When Zr2Nb2Si3 [C2/m] is calculated with SG4 (remark: doubtful: it includes the strain energy of another functional's geometry), the formation energy is -0.58 eV per atom. When rocksaline MgMoN2 (applied [11-20]–[0001] shear of +4.5%) is calculated with MACE-MPA-0 (machine-learned potential), the energy relative to the unstrained cell is 6.000 meV/atom and the shear stress is 4.234 GPa. We ran EAM (force field) on Ti4FeNi3 [P4/mmm] (remark: without LO-TO splitting) and found that its highest zone-center phonon is 267 cm⁻¹. When BaTiP2 [R-3m] (using the BaHfP2 cell parameters) is calculated with WC, the density of states within about 0.2 eV of the Fermi level is 0.290 states/eV per atom and the mean Fermi velocity is 4.404 10⁵ m/s. When KFeHf2O6 [Amm2] is calculated with GGA-PBEsol (remark: not the ground state; doubtful), the hole mass (harmonic mean over directions) is 1.939 m_e. We ran rVV10 on C28H26Pb2 [P-1] (remark: doubtful) and found that its hole mass (harmonic mean over directions) is 3.024 m_e. We ran r2SCAN+rVV10 on Fe2Ga2Se5 [P-3m1] (remark: not the ground state) and found that its density is 5.431 g/cm³, its mean distance to the nearest neighbour is 2.446 Å, its lattice constant a is 3.795 Å, its lattice constant c is 15.84 Å and its mean distance from the Se site to its first shell of neighbours is 2.537 Å. We ran HSE on MgTl2Se4 [P-42m] and found that its volume is 29.8 Å³ per atom. We ran GGA-PBEsol on GeSi10C5 [P3m1] (P = 4 GPa) and found that its density of states within about 0.4 eV of the Fermi level is 0.274 states/eV per atom. We ran r2SCAN+D3(BJ) on As2Te3 [Pnma] (remark: doubtful) and found that its hole mass (harmonic mean over directions) is 0.204 m_e. In the lab, As2Te3 (monoclinic, P21/c) shows a hole mass of 0.5 m_e (density-of-states). When Sc6IrCo5 [Cmmm] is calculated with GGA-PBEsol, the lowest optical phonon at the zone centre (negative if imaginary) is 111.8 cm⁻¹. When Cr2TiNbN4 [Cm] is calculated with mBEEF, the magnetic moment is 0.00 μB per atom. We ran HSE06+D3 on S [P3_221] (P = 1 GPa) and found that its calculated smallest direct gap is 3.416 eV and its hole mass (harmonic mean over directions) is 1.466 m_e. When YbMnIn5 [P4/mmm] is calculated with r²SCAN (remark: 4f moments left out), the magnetic moment is 0.50 μB per atom. When Zr2V2SiGe [I4mm] is calculated with GAM, the volume is 16.2 Å³ per atom. When Cd4Mg3ZnS2Te6 [Cm] (+3% shear strain between [010] and [100]) is calculated with vdW-DF-C09, the electron effective mass is 0.12 electron masses. When Au2Pb3 [P63/mmc] is calculated with AM05, the density of states within about 0.2 eV of the Fermi level is 0.494 states/eV per atom. We ran optPBE-vdW on Zr3S3Se2Te [P3m1] (remark: doubtful: it includes the strain energy of another functional's geometry) and found that its formation energy is -1.31 eV per atom. We ran GGA-PBEsol on Y8Te3 [C2/m] ((100)-plane biaxial strain: +2%, cell clamped out of plane) and found that its density of states within about 0.4 eV of the Fermi level is 1.112 states/eV per atom, its energy relative to the unstrained cell is 9.160 meV/atom and its mean in-plane stress, positive in tension is 2.439 GPa. When Nb5Pt3 [P-4m2] is calculated with PET-MAD-S 1.6 (machine-learned potential) (remark: without LO-TO splitting), the highest zone-center phonon is 299 cm⁻¹. We ran HSE on δ-NbNi3 (applied [010]–[100] shear of +0.75%) and found that its density of states within about 0.2 eV of the Fermi level is 0.400 states/eV per atom, its energy relative to the unstrained cell is 0.079 meV/atom and its shear stress is 0.289 GPa. We ran HSE06+D3(BJ) on C16H22O8 [P-1] (at 2 GPa) (remark: doubtful: the cell isn't fully relaxed; without LO-TO splitting) and found that its highest zone-center phonon is 3204 cm⁻¹. We ran r2SCAN+D3(BJ) on VHfTaS6 [R-3] (ordered R-3 structure with 0% unlike-atom pairs) and found that its magnetic moment is 0.18 μB per atom. When hexagonal Tb2O3 is calculated with OFR2, the volume is 13.5 Å³ per atom. Measurements on Tb2O3 (C2/m) find a volume of 14.19 Å³/atom (diffraction).